Calculated properties

- orthorhombic BaSrZr2O6 (space group Imm2, no. 44), biaxially strained by -2% in the (010) plane: DFT (PBEsol) unit cell dimension a 5.743 Å, length of lattice vector b 8.343 Å, unit-cell edge length c 5.757 Å, density 6.061 g/cc, mean nearest-neighbour distance 2.164 Å, shortest Ba–neighbor distance in the first coordination shell 2.609 Å
- In2SeS, two-dimensional crystal: DFT-LDA unit cell dimension a 3.881 Å, mean nearest-neighbour distance 2.558 Å, vertical height h between the lowest and highest atoms 5.207 Å
- orthorhombic MgSiN2 (space group Pna2_1, no. 33), biaxially strained by -1% in the (100) plane: DFT (PBEsol) unit cell dimension a 5.316 Å, length of lattice vector b 6.405 Å, unit-cell edge length c 4.944 Å, density 3.173 g/cc, mean nearest-neighbour distance 1.819 Å, shortest Si–neighbor distance in the first coordination shell 1.730 Å [experiment: MgSiN2 (Pna21): a = 5.272, b = 6.473, c = 4.986 Å (300 K, time-of-flight neutron powder diffraction, on the paper's own axes); unstrained MgSiN2 (Pna21): density 3.12 g/cm³ (X-ray density, X-ray powder diffraction)]
- cubic Heusler Ni2MnGa: DFT (PBEsol) unit cell dimension a 5.726 Å, density 8.562 g/cc, mean nearest-neighbour distance 2.480 Å [experiment: a = 5.825 Å (L2_1, 298 K), density 8.09 g/cm³ (L21, powder, X-ray density from cell 5.835 A, X-ray diffraction)]
- rhombohedral Mo6AgS8 (space group R-3, no. 148): DFT (PBE) unit cell dimension a 9.420 Å, unit-cell edge length c 10.83 Å, density 5.628 g/cc, mean nearest-neighbour distance 2.423 Å [experiment: a = 9.31, c = 10.82 Å (powder, diffraction)]
- trigonal TaSiC2 (space group P3m1, no. 156): DFT (PBEsol) unit cell dimension a 3.214 Å, unit-cell edge length c 10.88 Å, density 7.950 g/cc, mean nearest-neighbour distance 1.960 Å
- tetragonal Sr2H2ClBr (space group P4mm, no. 99), at p = 8 GPa: DFT (PBEsol) unit cell dimension a 3.962 Å, unit-cell edge length c 6.590 Å, density 4.697 g/cc, mean nearest-neighbour distance 2.564 Å, shortest H–neighbor distance in the first coordination shell 2.357 Å, maximum first-shell H–neighbour separation r_max 2.364 Å
- PdNi3 (space group R-3m), spins ferromagnetic: DFT (PBE) unit cell dimension a 2.605 Å, unit-cell edge length c 49.79 Å, density 9.620 g/cc, mean nearest-neighbour distance 2.521 Å
- tetragonal Ge2SiN4 (space group I-42d, no. 122): DFT (PBEsol) unit cell dimension a 6.731 Å, unit-cell edge length c 6.613 Å, density 5.085 g/cc, mean nearest-neighbour distance 1.773 Å
- tetragonal CuInGeSe4 (space group I-4, no. 82): r2SCAN meta-GGA unit cell dimension a 5.803 Å, unit-cell edge length c 10.70 Å, density 5.224 g/cc, mean nearest-neighbour distance 2.423 Å, shortest Se–neighbor distance in the first coordination shell 2.386 Å, maximum first-shell Se–neighbour separation r_max 2.615 Å
- TaNb2N3 (space group P-3m1): r2SCAN meta-GGA unit cell dimension a 3.123 Å, unit-cell edge length c 7.622 Å, density 10.55 g/cc, mean nearest-neighbour distance 2.195 Å
- monoclinic Ge5SiP6 (space group Cm, no. 8), -1.2% strain applied along the [100] axis: PBE+D3(BJ) unit cell dimension a 14.29 Å, length of lattice vector b 3.669 Å, unit-cell edge length c 8.966 Å, density 4.110 g/cc, mean nearest-neighbour distance 2.344 Å, shortest Ge–neighbor distance in the first coordination shell 2.357 Å
- monoclinic CoCuGeSi (space group Pm, no. 6), +0.8% strain applied along the [010] axis: DFT (PBEsol) unit cell dimension a 5.251 Å, length of lattice vector b 3.413 Å, unit-cell edge length c 5.782 Å, density 7.153 g/cc, mean nearest-neighbour distance 2.311 Å, shortest Ge–neighbor distance in the first coordination shell 2.312 Å
- Ta2W2Mo (space group Fmm2), -1.6% uniaxial strain along [001]: DFT (PBEsol) unit cell dimension a 3.194 Å, length of lattice vector b 4.586 Å, unit-cell edge length c 22.17 Å, density 16.88 g/cc, mean nearest-neighbour distance 2.701 Å, shortest Ta–neighbor distance in the first coordination shell 2.727 Å
- GeAsSe, two-dimensional crystal, -1% in-plane uniaxial strain perpendicular to the shortest lattice vector: DFT (PBE) unit cell dimension a 5.149 Å, length of lattice vector b 10.27 Å, mean nearest-neighbour distance 2.423 Å, vertical height h between the lowest and highest atoms 3.426 Å, shortest Ge–neighbor distance in the first coordination shell 2.388 Å, maximum first-shell Ge–neighbour separation r_max 2.511 Å
- orthorhombic GdPrIr2Al4 (space group Immm, no. 71): PBE+U unit cell dimension a 4.207 Å, length of lattice vector b 9.357 Å, unit-cell edge length c 16.77 Å